First-principles data

## trigonal Cd2Al2S2Se3 (P-3m1, No. 164)
rev-vdW-DF2 results
hole effective mass (harmonic mean over directions): 0.415 m₀

## triclinic C4Cl4S3 (P-1, No. 2)
HSE06+D3 results
computed electronic band gap: 3.22 eV

## orthorhombic Pt2Pd3Ni3 (Pmmm, No. 47)
GAM results
electronic DOS in a window of about ±0.2 eV centered on the Fermi energy: 1.623 states/eV per atom
spin polarization around the Fermi energy: -77.06 %
maximum spin magnetic moment on a single atom: 0.949 μB

## orthorhombic Cu2ZnI4 (Fmm2, No. 42)
SCAN0 results
computed electronic band gap: 3.97 eV
measured: Cu2ZnI4 (I-42m): band gap = 3.1 eV (film, optical absorption)

## Cd5Hg3S8 (P3m1)
DFT-HSE06 results
computed smallest direct gap: 1.245 eV

## rhombohedral Sr3In2O4Te2 (R-3m, No. 166), external pressure of 4.5 GPa
rVV10 results
mean atomic volume: 19.4 Å³/atom

## LuFeGe2 (Cmcm), -4.5% biaxial strain in the (001) plane
DFT-PBEsol results
electronic DOS in a window of about ±0.2 eV centered on the Fermi energy: 0.820 states/eV per atom
strain energy: 23.50 meV per atom
average in-plane normal stress (+ tensile, − compressive): -6.292 GPa

## rhombohedral Ta2W4Mo (R-3m, No. 166), under uniaxial strain of +1.2% in the [0001] direction
PET-OMat-S (machine-learned potential) results
mean atomic volume: 16.7 Å³/atom